YbOs2Si2 (I4/mmm): theory against experiment

Lattice constant a
- calculated, DFT-r2SCAN: 4.181 Å
- experiment: 4.115 Å

Lattice constant c
- calculated, DFT-r2SCAN: 9.559 Å
- experiment: 9.616 Å